DFT results

Compound, Symmetry, System, Method, Remark, Result, measured
cyclo[CH(SiI₃)CHCHCHCH] on Ni-terminated δ-Ni₂Si(100) (axes b < a < c), -, -, RPBE//rev-vdW-DF2, the same calculation in rev-vdW-DF2 missed its lab check, "adsorption energy, with more negative values meaning stronger binding -0.63 eV; E_form using HI, SiH₄, CH₄ and H₂ gases as references 4.25 eV", -
OH-terminated amorphous Al₂O₃ (7.2 OH nm⁻²), -, "reaction MoCl5 → MoCl4* + Cl* at a full inhibitor layer of hexafluoroacetylacetone (enol) (bound by Hhfac + OH* → C5HO2F6* + H2O; 2.7 per nm²), less one molecule per cell,, 1.11 nm² cell, gas at 10 Pa", transition-state theory on rev-vdW-DF2//r2SCAN+rVV10, "not checked against measurements; in the adsorbed product the ligand only bridges to the surface; one patch of a glass that a learned potential made; the product can fall back, so it assumes a further step that takes 1 s; the slab has a lower form; with estimated vibrations", "log10 of the net rate per site in s⁻¹ at 250 °C, ignoring competing reactions -13.8; log10 of the net rate per site in s⁻¹ at 400 °C, ignoring competing reactions -13.8; log10 of the net rate per site in s⁻¹ at 550 °C, ignoring competing reactions -13.8", -
surface dissociation step Ti(NH₃)I₂* + * → Ti(NH₃)I* + I* on N/Ti-terminated TiN(100), -, -, r2SCAN+rVV10//rev-vdW-DF2, this method puts whole depositions too far uphill, reaction energy at infinite separation of the adsorbed species 0.79 eV, -
amorphous InGaZnO4 (cooled at 270 K/ps), -, "H atom (neighbours Zn at 1.66 Å (which has 3 O), Zn at 1.71 Å (3 O); nearest O at 2.58 and 2.72 Å) at an O vacancy holding one H (charge +1; as H on metal; the missing O was bonded to 2 In and 2 Zn; nearest metals Zn at 1.8 Å, Zn at 1.8 Å, In at 2.6 Å, In at 2.7 Å and Ga at 2.8 Å)", HSE06 on r2SCAN geometries, "such values missed their lab check, which had only other elements; a learned potential made the glass", electric quadrupole coupling constant C_Q of the ²H nucleus 0.052 MHz; asymmetry ηQ of the quadrupole coupling tensor 0.66, -
"loss of the CH₂C(CH)CH₂ ligand from adsorbed Ru(CH₂C(CH)CH₂)(CO)₃, giving Ru(CO)₃* + CH₂C(CH)CH₂*, on Ru(0001)", -, -, harmonic transition-state theory on r2SCAN+rVV10//rev-vdW-DF2, "the same calculation in rev-vdW-DF2 missed its lab check on barriers; a ligand is bound by another atom than usual; only an estimate, as no saddle converged", "log10(k1/s⁻¹), forward step, T = 200 °C 7.0; log10(k1/s⁻¹), forward step, T = 300 °C 8.2; log10(k1/s⁻¹), forward step, T = 400 °C 9.0", -
gaseous Nb(SH)⁻, -, "quartet, anion of: (sulfanyl)niobium", ωB97X-D3(BJ), a ground state's spin is unsure, zero point energy (ZPE) 0.216 eV, -
Ga₂O₃ in the amorphous phase, -, "H atom (neighbours Ga at 1.61 Å (which has 4 O), Ga at 1.76 Å (3 O); nearest O at 2.55 and 2.56 Å) at an O vacancy holding one H (charge 0; as H on metal; the missing O was bonded to 3 Ga; nearest metals Ga at 1.7 Å, Ga at 1.8 Å, Ga at 2.1 Å, Ga at 3.4 Å and Ga at 3.4 Å)", r2SCAN meta-GGA, a learned potential made the glass; this form is never the stable one in HSE06, l = 0 component of the spin population in the atom's PAW augmentation sphere 0.031 electrons, -
LiRuIn2, Fm-3m, -, RPBE, -, unit-cell parameter a 6.5845 Å, a = 6.439 Å (diffraction)
"hydroxylated monoclinic HfO2(-111), with 2.3 terminal OH and 2.3 bridging OH per nm²", -, "O atom (bonded to C, and to Hf of the surface; O-C 1.17 Å, O-surface Hf 2.52 Å; one of 2 alike) of intact adsorbed Mo(CO)6, coverage 0.76 per nm²", r2SCAN ΔSCF on r2SCAN+rVV10 geometries, not checked against measurements; a bond of the surface opens, core-level O 1s binding-energy shift (relative to O bonded to C in gaseous hexacarbonylmolybdenum) -1.58 eV; initial-state part of the O 1s shift (relative to O bonded to C in gaseous hexacarbonylmolybdenum) -0.32 eV; final-state (screening) part of the O 1s shift (relative to O bonded to C in gaseous hexacarbonylmolybdenum) -1.26 eV, -
gas-phase dissociative electron attachment e⁻ + AlMe2(CF3) → AlMe2⁻ + CF3, -, -, B2GP-PLYP-D3(BJ)//ωB97X-D3(BJ), not checked against measurements, reaction threshold energy from thermochemistry at 0 K 2.68 eV, -
OH on the (110) surface of molybdenum precovered with 8.0 oxygen atoms per nm², -, 1.12 nm² cell, RPBE//rev-vdW-DF2, the same calculation in rev-vdW-DF2 missed its lab check on clean surfaces, formation energy relative to H₂O(g) and H₂(g) -0.59 eV; adsorption energy relative to that on the clean surface (positive = destabilized) 0.29 eV, -
gas-phase reaction V(NEtMe)4 → V(NHMe)(NEtMe)3 + C2H4, -, -, ωB97M-V//PBE0-D3(BJ), not checked against measurements, one-step enthalpy of the transition state relative to the reactants at 298 K 272.6 kJ mol⁻¹; one-step Gibbs energy of the transition state relative to the reactants at 298 K and 1 bar 274 kJ mol⁻¹; one-step Gibbs energy of the transition state relative to the reactants at 500 K and 1 bar 275 kJ mol⁻¹; one-step Gibbs energy of the transition state relative to the reactants at 700 K and 1 bar 275 kJ mol⁻¹, -
Cu3Al, Pmmn, "antisite disorder, long-range order parameter 0.00, where 1 is ordered and 0 random", DFT (PBEsol), -, "electronic density of states at the Fermi energy, N(EF) 0.30 states/(eV atom); E − E_perfect per atom 0.069 eV/atom", -
"SiOCH model surface of methylated a-SiO₂ (2.8 Si-CH₃/nm², 1.4 OH/nm²)", -, "reaction O-[C3H9Si]* + Si2Cl6 → O-Si(SiCl3)Cl2* + [C3H9Si]Cl at a full inhibitor layer of (dimethylamino)trimethylsilane (bound by SiMe3(NMe2) + H* → SiC3H9* + C2H7N; 0.7 per nm²), 1.45 nm² cell", rev-vdW-DF2//r2SCAN+rVV10, not checked against measurements; an unconfirmed saddle; one patch of a glass that a learned potential made; the slab may have a lower form, "energy of the transition state with respect to the separated reactants 1.94 eV; ETS − EIS, with the adsorbed state as initial state (IS) 2.40 eV", -
the reaction Al(N(CH3)2)F* → Al(N(CH3)2)* + F* on Al-terminated RuAl(100), -, -, optB88-vdW//rev-vdW-DF2, the same calculation in rev-vdW-DF2 missed its lab check, energy barrier for the surface reaction from the adsorbed initial state 0.77 eV, -
Si₂N₂O glass, -, "reaction Si-O + HF → Si-F + H-O of one molecule with one Si-O bond, at one 1.64 Å bond picked as typical, with the attacked Si bonded to 1 O and 3 N, and the leaving O to 2 Si at an angle of 122° to the bond", r2SCAN+rVV10, this method missed its lab check on reaction energies; a learned potential made the glass; other bonds change too; the attacked bond doesn't fully break, reaction energy relative to the gas-phase molecule and the pristine glass (negative = exothermic) 1.11 eV, -